{"compound": "W3Ru2C2N3", "space_group": "P-6m2", "method": "HSE06 hybrid DFT", "remark": "doubtful", "atomic volume [Å3/atom]": 10.0}
{"compound": "AlBP2", "space_group": "P3m1", "system": "+2% uniaxial strain along [11-20]", "method": "DFT (PBEsol)", "atomic volume [Å3/atom]": 16.0}
{"compound": "GaAg2ScS4", "space_group": "I-4", "method": "r2SCAN meta-GGA", "atomic volume [Å3/atom]": 22.9}
{"compound": "TaZrSi2", "space_group": "Pmc2_1", "method": "r2SCAN meta-GGA", "atomic volume [Å3/atom]": 16.3}
{"compound": "BiY6O12", "space_group": "R-3", "system": "-4.5% biaxial strain in the (11-20) plane", "method": "MACE-MPA-0 (machine-learned potential)", "atomic volume [Å3/atom]": 13.7}
{"compound": "PdPtNi2V2", "space_group": "Pmm2", "method": "OFR2", "atomic volume [Å3/atom]": 12.6}
{"compound": "Ag2Ba", "space_group": "P6/mmm", "method": "SOGGA", "atomic volume [Å3/atom]": 27.8, "experimental value": "Ag2Ba (Imma): volume = 27.99 Å³/atom (293 K, diffraction)"}
{"compound": "Mg6TiO8", "space_group": "Fm-3m", "system": "-1.5% uniaxial strain along [001]", "method": "rigid-ion Morse (force field)", "atomic volume [Å3/atom]": 10.3}
{"compound": "CdBeSeTe", "space_group": "Pmm2", "system": "+0.5% uniaxial strain along [001]", "method": "r2SCAN meta-GGA", "atomic volume [Å3/atom]": 25.5}
{"compound": "Cd5S2Te3", "space_group": "I-4m2", "method": "DFT-LDA", "atomic volume [Å3/atom]": 29.2}
{"compound": "Al4PtNi", "space_group": "Cmmm", "method": "DFT (PBEsol)", "atomic volume [Å3/atom]": 14.1}
{"compound": "Sc2YMgO", "space_group": "P4/mmm", "method": "DFT (PBEsol)", "atomic volume [Å3/atom]": 19.0}
{"compound": "Au3AgZn4", "space_group": "R-3m", "method": "HSE06 hybrid DFT", "atomic volume [Å3/atom]": 15.9}
{"compound": "RuScNaH6", "space_group": "F-43m", "method": "r²SCAN+SOC", "atomic volume [Å3/atom]": 8.5}
{"compound": "ordered Sn1.5Si0.5C3", "space_group": "R3m", "method": "PET-OMat-S (machine-learned potential)", "atomic volume [Å3/atom]": 13.3}
{"compound": "Nb2N2SO", "space_group": "P-1", "method": "DFT (PBEsol)", "atomic volume [Å3/atom]": 12.0}